Simulation summary

MoSTe, sheet, under +1% of biaxial strain in its plane
functional: DFT-HSE06
computed largest spacing between adjacent energy levels near the Fermi level: 1.330 eV
computed ε(lowest unoccupied) − ε(highest occupied): 1.330 eV

monoclinic Ga2Al2SiO8 in Cm, monoclinic, nitrogen-on-oxygen substitution (NO) (next to 2 Al and 1 Si), x_N = 6.25%
functional: DFT-r2SCAN
computed largest spacing between adjacent energy levels near the Fermi level: 2.127 eV
computed ε(lowest unoccupied) − ε(highest occupied): 2.127 eV

orthorhombic Ta2O5 in Cmmm, orthorhombic, neutral vacancy on the oxygen sublattice (VO) (site 2 of 3), (001)-oriented, in-plane biaxial strain of -1%, supercell size 28 atoms
functional: HSE06@PBE
computed largest spacing between adjacent energy levels near the Fermi level: 2.374 eV
computed ε(lowest unoccupied) − ε(highest occupied): 1.679 eV
expt.: undoped Ta2O5 (phase not stated): band gap 3.85 eV (crystalline)

hexagonal ZrSiC2 in P63mc, hexagonal
functional: DFT-HSE06
computed largest spacing between adjacent energy levels near the Fermi level: 1.249 eV
computed ε(lowest unoccupied) − ε(highest occupied): 1.249 eV

rutile SnO2 in P42/mnm
functional: HSE06@PBE
computed largest spacing between adjacent energy levels near the Fermi level: 2.349 eV
computed ε(lowest unoccupied) − ε(highest occupied): 2.349 eV
expt.: band gap 3.5 eV (approximate)

cobalt blue (CoAl2O4)
functional: DFT-PBE
computed largest spacing between adjacent energy levels near the Fermi level: 1.101 eV
computed ε(lowest unoccupied) − ε(highest occupied): 1.101 eV
expt.: CoAl2O4 (Fd-3m): band gap 3.9 eV (powder, nanostructure, diffuse reflectance)

GeCrTe3, freestanding sheet
functional: DFT-HSE06
computed largest spacing between adjacent energy levels near the Fermi level: 1.145 eV
computed ε(lowest unoccupied) − ε(highest occupied): 1.145 eV
largest atomic spin magnetic moment: 3.451 μB

trigonal ScInN2 in P3m1, trigonal, titanium-on-indium substitution (TiIn), x_Ti = 25%
functional: revPBE
computed largest spacing between adjacent energy levels near the Fermi level: 1.160 eV
computed ε(lowest unoccupied) − ε(highest occupied): 0.000 eV

LuScSi2O7 in C2, neutral Si vacancy, 33-atom cell
functional: DFT-HSE06
computed largest spacing between adjacent energy levels near the Fermi level: 3.195 eV
computed ε(lowest unoccupied) − ε(highest occupied): 2.671 eV
total spin moment per cell: 4 μB
largest atomic spin magnetic moment: 0.905 μB

rock-salt ZnO in Fm-3m, neutral O interstitial, 32-atom cell
functional: HSE06@PBE
computed largest spacing between adjacent energy levels near the Fermi level: 2.640 eV
computed ε(lowest unoccupied) − ε(highest occupied): 2.640 eV
expt.: undoped ZnO (phase not stated): band gap 3.4 eV (Zn-excess phosphor)

trigonal W2Se3Te in P-3m1, trigonal
functional: B3LYP
computed largest spacing between adjacent energy levels near the Fermi level: 1.679 eV
computed ε(lowest unoccupied) − ε(highest occupied): 1.679 eV

trigonal InAlP2 in P3m1, trigonal, neutral vacancy on the aluminum sublattice (VAl) (site 1 of 2), simulation box of 32 atoms
functional: HSE06+D3(BJ)-ATM
remark: doubtful: the moment doesn't fit the electron count, so bands are partly filled on this k-mesh
computed largest spacing between adjacent energy levels near the Fermi level: 0.812 eV
computed ε(lowest unoccupied) − ε(highest occupied): 0.000 eV
total spin moment per cell: 2 μB
largest atomic spin magnetic moment: 0.264 μB
expt.: Al0.5In0.5P (alloy, F-43m): smallest direct gap 2.61 eV (film, 6e+17 carriers per cm³, p-type cladding layer in laser structure, photoreflectance)